According to r2SCAN, YPdAsP (P4/nmm) has a cell volume per atom of 18.8 Å³/atom.
At the LDA level, 3R-AgScO2 (remark: doubtful: it includes the strain energy of another functional's geometry) shows a formation energy of -2.54 eV atom⁻¹.
At the r2SCAN level, tetragonal Os2MnCoSn8 (No. 89) (m/n superlattice, m = 1, n = 1) (remark: doubtful: it includes the strain energy of another functional's geometry) shows a formation energy of 0.08 eV atom⁻¹.
At the PET-OMat-S (machine-learned potential) level, HfZrTi2Ir2 (Imm2) (1 + 1 superlattice) shows a bulk modulus of 172 GPa.
Experiment gives SrGeO3 (C2/c) a volume of 15.91 Å³/atom (293 K, diffraction). According to r2SCAN, cubic SrGeO3 (No. 221) has a cell volume per atom of 11.0 Å³/atom.
At the r2SCAN+rVV10 level, monoclinic CaMgPN3 (No. 8) (m/n superlattice, m = 1, n = 1) shows a conduction-band effective mass of 0.39 m_e.
According to r2SCAN, orthorhombic TiTaMoCo (No. 44) (remark: doubtful) has a formation energy of -0.09 eV atom⁻¹.
At the rev-vdW-DF2 level, A15 V3Pd (remark: doubtful: it includes the strain energy of another functional's geometry) shows a formation energy of -0.14 eV atom⁻¹.
At the PET-OMat-S (machine-learned potential) level, rhombohedral Sc2NAs (No. 166) shows a formation energy of -1.46 eV atom⁻¹.
According to r2SCAN, orthorhombic Y2CrFeIn (No. 51) (m/n superlattice, m = 2, n = 2) has a cell volume per atom of 21.2 Å³/atom.
At the r2SCAN level, orthorhombic HfZrNb2 (No. 35) shows a cell volume per atom of 20.3 Å³/atom.
At the r2SCAN level, orthorhombic Ba2Ag4Zn2SiGe (No. 31) (m/n superlattice, m = 2, n = 2) shows an average distance from Ge to its 4 nearest neighbors of 2.720 Å.